Compound  Space group  Case  Theory  Theoretical smallest direct gap [eV]  expt.
GeCSe4  C2/m  -  GGA-PBEsol  0.645  -
SiGe2N4  P21/m  +4.5% [001]/[010] shear strain  HSE06@PBE  4.166  -
Al6P2As3Sb  Cm  -0.8% uniaxial deformation along [001]  HSE  2.037  -
SnZrSrBaO6  F-43m  -  PBE0  6.441  -
ZrAl2BaO6  P4/mmm  -  LDA  2.058  -
Ga2LuAlO6  R3  -  HSE06@PBE  5.143  -
Pb2ZrTiO6  I4/m  -  HSE  3.607  -
LaLuAl2O6  I-42m  -  HSEsol  5.305  -
Al4TeSe2S  P3m1  -1.6% uniaxial strain along [1-100]  PBE+D3(BJ)  1.129  -
Y6ScGaN8  C2/m  -1.5% uniaxial strain along [010]  GGA-PBE  0.587  -
wurtzite boron nitride  -  biaxial ε∥ = -3%, (10-10) plane  GW (G0W0@PBE)  9.849  BN (hexagonal (layered), P63/mmc): smallest direct gap = 6.42 eV (film, 300 K, photocurrent excitation spectroscopy)
ordered Rb2Zn0.5Hg0.5Cl4  Pm  at the lattice parameters of Cs4ZnHgCl8  r²SCAN  3.532  -
rock salt sodium fluoride  -  +2% (111) biaxial strain, out-of-plane dimension fixed  PBE0@PBE  8.781  unstrained NaF (Fm-3m): band gap = 11.9 eV
SrBi2SnO6  R32  -  PW91  0.698  -
BaB2S4  Cc  biaxial ε∥ = +1.2%, (100) plane  HSE06@PBE  3.761  -
cubic potassium niobate  -  +2.25% [001]/[110] shear strain  GW (G0W0@PBE)  3.119  -